Computed values

With r²SCAN, we obtain for zircon-type HoAsO<sub>4</sub> an average volume per atom of 12.9 Å3/atom.
With r2SCAN+rVV10, we obtain for La<sub>5</sub>Pb<sub>2</sub>Sb (space group Pbam) (non-spin-polarized) an average volume per atom of 34.5 Å3/atom.
Calculations on MgGe<sub>26</sub>Te<sub>27</sub> (space group Fm-3m) with HSEsol yield an average volume per atom of 25.7 Å3/atom.
With optB86b-vdW, we obtain for Li<sub>2</sub>CuAs (space group P6<sub>3</sub>/mmc) an average volume per atom of 14.8 Å3/atom.
Calculations on SrZrTeO<sub>6</sub> (space group P312) with r2SCAN+rVV10 yield an average volume per atom of 14.7 Å3/atom.
Calculations on Ho<sub>5</sub>Pt<sub>2</sub>Te<sub>2</sub> (space group Cmce) with r²SCAN yield an average volume per atom of 25.9 Å3/atom.
With r2SCAN+rVV10, we obtain for ordered GeTe<sub>0.2</sub>Se<sub>0.8</sub> (space group C2/m) an average volume per atom of 22.8 Å3/atom.
With r²SCAN, we obtain for LiCu<sub>3</sub>S<sub>3</sub> (space group R3m) an average volume per atom of 18.2 Å3/atom.
Calculations on CaGaGeH (space group P3m1) with r²SCAN yield an average volume per atom of 17.5 Å3/atom. In the lab, CaGaGeH (P3m1) shows a volume of 17.90 Å³/atom (diffraction).
Calculations on CuHg2InSe4 (space group I-42m) with r²SCAN yield an average volume per atom of 26.9 Å3/atom.
Calculations on anti-Ruddlesden-Popper Sr<sub>4</sub>P<sub>2</sub>O with r2SCAN+rVV10 yield an average volume per atom of 26.1 Å3/atom.
With r2SCAN+rVV10, we obtain for stannite Ag<sub>2</sub>ZnSiSe<sub>4</sub> an average volume per atom of 23.8 Å3/atom.
With r²SCAN, we obtain for WC-type TaC (non-spin-polarized) an average volume per atom of 11.5 Å3/atom. As measured, TaC (Fm-3m) has a volume of 11.04 Å³/atom (diffraction).
Calculations on LuSc<sub>15</sub>In<sub>16</sub>S<sub>48</sub> (space group P1) with HSE06+D3 yield an average volume per atom of 22.4 Å3/atom.
Calculations on Fe<sub>4</sub>Al (space group I4/m) with r²SCAN yield an average volume per atom of 12.2 Å3/atom.
With r2SCAN+rVV10, we obtain for AgMg<sub>2</sub>GaS<sub>4</sub> (space group I-42m) an average volume per atom of 21.8 Å3/atom.
With r2SCAN+rVV10, we obtain for CoPSe (space group Pbca) an average volume per atom of 14.6 Å3/atom.
Calculations on Mo<sub>2</sub>NiB<sub>2</sub> (space group Immm) with PBEsol yield an average volume per atom of 10.1 Å3/atom. When it is measured, the volume is 10.23 Å³/atom (diffraction).
With r²SCAN, we obtain for TiCoSi (space group Pnma) an average volume per atom of 12.9 Å3/atom.
Calculations on SrMg<sub>28</sub>CdZn<sub>2</sub>O<sub>32</sub> (space group I4/mmm) with r2SCANh yield an average volume per atom of 9.7 Å3/atom.
Calculations on NbBrCl<sub>4</sub> (space group P-1) with r2SCAN+rVV10 yield an average volume per atom of 27.0 Å3/atom.
With optB86b-vdW, we obtain for Sr<sub>2</sub>PtGa (space group R3m) an average volume per atom of 32.8 Å3/atom.
Calculations on AgSbTe2 (space group R-3m) with PBEsol yield an average volume per atom of 26.9 Å3/atom. Experiment gives AgSbTe2 (P4/mmm) a volume of 27.91 Å³/atom (293 K, diffraction).
With r2SCAN+rVV10, we obtain for ReSb<sub>7</sub>Te<sub>16</sub>F<sub>48</sub> (space group P1) an average volume per atom of 18.4 Å3/atom.